{"compound": "SiGe2P4", "space_group": "#227", "method": "r²SCAN", "D(E) averaged from about 0.4 eV below to about 0.4 eV above EF [states/eV per atom]": 0.440, "maximum zone-centre vibrational frequency of the computational cell [cm⁻¹]": 389.9, "ΔH_mix relative to Ge3P4 (Fd-3m) and Si3P4 (Fd-3m) [meV/atom]": 46.62}
{"compound": "Zr2Cu4Se5S", "space_group": "#8", "method": "HSE06", "D_calc [g/cm3]": 5.731, "mean distance to the closest neighbouring atom [Å]": 2.418, "lattice parameter along the a axis [Å]": 19.09, "lattice parameter b [Å]": 3.860, "lattice parameter c [Å]": 6.822, "lattice angle β of the conventional cell [deg]": 95.39}
{"compound": "GeSi4C5", "space_group": "#119", "system": "constrained to the SnSi4C5 lattice", "method": "TASK", "calculated direct band gap [eV]": 2.289}
{"compound": "Li5Na3Te4", "space_group": "#215", "method": "PBEsol", "electron effective mass m* [m0]": 0.24}
{"compound": "Au2Pt3", "space_group": "#164", "method": "HSE06", "mean atomic volume [Å³/atom]": 16.1}
{"compound": "CuSc2CrO6", "space_group": "C2/m", "method": "PET-OMat-S (machine-learned potential)", "remark": "doubtful: it relaxed to a cell whose proportions differ from the given one's by over 8%", "bulk modulus B [GPa]": 124}
{"compound": "NbSrNO2", "space_group": "#46", "experiment": "NbSrNO2 (alloy, I4/mcm): band gap 1.9 eV (optical absorption edge)", "method": "HSE06", "calculated bandgap energy [eV]": 1.37}
{"compound": "AlPtW6", "space_group": "#200", "method": "PET-MAD-S 1.6 (machine-learned potential)", "longitudinal sound velocity vl (polycrystalline) [km s⁻¹]": 4.897, "vt (polycrystal) [km s⁻¹]": 2.787, "Debye characteristic temperature from elastic data [K]": 368.8}
{"compound": "InYSi2O7", "space_group": "#5", "method": "HSE06", "remark": "doubtful: it includes the strain energy of another functional's geometry", "ΔH_mix relative to In2Si2O7 (C2/m) and Y2Si2O7 (C2/m) [meV/atom]": 5.824}
{"compound": "Pt2Mo3Ta3", "space_group": "#155", "method": "SevenNet-l3i5 (machine-learned potential)", "enthalpy of formation [eV atom⁻¹]": -0.39}
{"compound": "TiSrSi2O7", "space_group": "#63", "method": "PBEsol", "enthalpy of formation [eV atom⁻¹]": -3.03}
{"compound": "HgCd3Se2Te2", "space_group": "#156", "method": "Stillinger-Weber (force field)", "softest optical mode frequency at q = 0 (negative if unstable) [cm⁻¹]": 34.13}